Crystal  Symmetry  System  Theory  Remark  Result  observed
ordered NbW0.5Mo0.5  C2/m  -  SG4  -  electronic density of states near the Fermi level (within about 0.2 eV) 0.636 states/eV per atom; average Fermi velocity 7.080 10⁵ m/s  -
Au3Pt  P-6m2  -  optB88-vdW  -  electronic density of states near the Fermi level (within about 0.2 eV) 0.393 states/eV per atom; average Fermi velocity 8.902 10⁵ m/s  -
AlInZn3Se3S3  P1  -  DFT-PBEsol  -  ΔHf -0.73 eV/atom  -
Mg3BeS2Te2  R3m  -  DFT-PBEsol  -  mh* (harmonic average over directions) 0.438 m₀; Hill-averaged shear modulus GH 17.28 GPa; VRH-averaged elastic modulus E 46.47 GPa; C11 79.81 GPa; C12 35.29 GPa  -
Cd3Mg2S2Te3  Imm2  -  DFT-HSE06  -  theoretical direct band gap 1.717 eV; mh* (harmonic average over directions) 0.503 m₀  -
rock-salt AgCl  Fm-3m  +1.6% uniaxial strain along [111]  DFT-r2SCAN  -  energy difference ΔE with respect to the unstrained lattice 0.282 meV atom⁻¹; uniaxial stress σ (positive in tension) 0.270 GPa  -
Al2InP2As  I-4m2  -  DFT-PBEsol  -  volume 22.8 A^3/atom  -
Zn5CdTe6  P3m1  -  DFT-PBEsol  -  min. optical phonon freq. at Γ (imag. as negative) 23.12 cm^-1; directionally averaged lattice thermal conductivity κL at room temperature 6.402 W/m-K; lattice thermal conductivity perpendicular to the c axis at room temperature 7.163 W/m-K; mean phonon thermal conductivity κph at room temperature, excluding phonon-isotope scattering 6.577 W/m-K  -
PtZnAgSb  F-43m  -  SevenNet-0 (machine-learned potential)  without LO-TO splitting  top zone-centre optical mode 103 cm^-1  -
SnGe2SiO8  C2/m  -  DFT-PBEsol  -  static dielectric constant ε0 14.7  -
CdCaGe  P4/nmm  -  DFT-r2SCAN  -  volume 23.7 A^3/atom  -
NbNaK2O4  I-4  -  RS-DDH  -  theoretical electronic band gap 7.23 eV  -
Y3Mg2CaTe3Se3  Cm  -  MACE-MPA-0 (machine-learned potential)  -  compression modulus 53 GPa  -
tau-MnAl  P4/mmm  -2.4% biaxial strain in the (110) plane, other dimensions held  r2SCAN+SOC  -  net spin moment 1.30 μB per atom  -
γ′-Ni4N  -  -0.8% biaxial strain in the (001) plane  DFT-PBEsol  -  electronic density of states near the Fermi level (within about 0.2 eV) 1.624 states/eV per atom; electron spin polarization in an energy window around EF -42.71 %; largest local magnetic moment (spin contribution) 0.644 μB; energy difference ΔE with respect to the unstrained lattice 1.771 meV atom⁻¹; average in-plane stress (tensile positive) -3.778 GPa  -
Hg3Se2Te  Imm2  -  PET-MAD-S 1.6 (machine-learned potential)  -  ΔHf -0.24 eV/atom  -
TaTiMo10  C2/m  -  HSE03  -  electronic density of states near the Fermi level (within about 0.4 eV) 0.409 states/eV per atom; mixing enthalpy with respect to Cmmm TiMo5 and Cmmm TaMo5 -1.864 meV atom⁻¹  -
TeAsCl  P3m1  -  DFT (LDA)  -  mh* (harmonic average over directions) 0.739 m₀; Hill-averaged shear modulus GH 21.86 GPa; VRH-averaged elastic modulus E 54.67 GPa; C11 89.11 GPa; C12 22.60 GPa  -
Al4Ga3InLa2Ba2  I4mm  on the lattice of Ba2Sr2InGa3Al4  DFT-HSE06  -  theoretical electronic band gap 0.00 eV  -
Sr5SeS3Te  Cm  -  DFT-PBEsol  -  static dielectric constant ε0 12.9  -
Na3FrI4  Cmmm  -  PET-MAD-S 1.6 (machine-learned potential)  -  ΔHf -1.58 eV/atom  -
delafossite LaCuO2  R-3m  +2.4% biaxial strain in the (0001) plane  PBEsol+U  -  min. optical phonon freq. at Γ (imag. as negative) 112.5 cm^-1  -
AuNbTiHf  P4mm  -  SOGGA11  -  ΔHf -0.30 eV/atom  -
Al3GaAs3Sb  P3m1  -1.2% biaxial strain in the (0001) plane  DFT-HSE06  without LO-TO splitting  top zone-centre optical mode 386 cm^-1  -
rutile-type ZrO2  -  +3% biaxial strain in the (001) plane  DFT-PBEsol  -  volume 13.3 A^3/atom  unstrained ZrO2 (P21/c): volume 11.88 Å³/atom (diffraction)
CaRhF6  R-3  -  SevenNet-l3i5 (machine-learned potential)  without LO-TO splitting  top zone-centre optical mode 590 cm^-1  -
PbZn2BeTe4  P-42m  -  DFT-PBEsol  -  ΔHf -0.19 eV/atom  -
MoNbTi2Si4  Pmm2  -  DFT-PBEsol  -  min. optical phonon freq. at Γ (imag. as negative) 77.37 cm^-1  -
ZrRu3B  Pm-3m  -  DFT-PBEsol  -  volume 13.6 A^3/atom  -
HfRu2B2  I4/mmm  -  PET-MAD-S 1.6 (machine-learned potential)  without LO-TO splitting  top zone-centre optical mode 510 cm^-1  -
antifluorite Li2Te  Fm-3m  -1.5% biaxial strain in the (001) plane  rev-vdW-DF2  without LO-TO splitting  top zone-centre optical mode 327 cm^-1  -
C15 NbCr2  Fd-3m  +1.6% uniaxial strain along [001], other dimensions held  MS-B86bl  -  electronic density of states near the Fermi level (within about 0.2 eV) 1.073 states/eV per atom; energy difference ΔE with respect to the unstrained lattice 2.763 meV atom⁻¹; uniaxial stress σ (positive in tension) 4.392 GPa  -